Computed values

Crystal, Symmetry, System, measured, Theory, Result
β-quartz silica, -, -2.4% biaxial strain in the (0001) plane, unstrained SiO2 (P6222): volume 13.23 Å³/atom (diffraction), non-SCC DFTB (tight binding), volume 12.8 Å³/atom
trigonal In5GaN6, #156, +0.5% uniaxial strain along [0001], -, PET-MAD-S 1.6 (machine-learned potential), volume 14.9 Å³/atom
Ga4P3As, Amm2, "+2.25% uniaxial strain along [100], other dimensions held", -, HSE06@PBE, theoretical smallest direct gap 1.944 eV
laffittite (AgHgAsS3), -, -, -, PBEsol, electron effective mass 0.65 m_e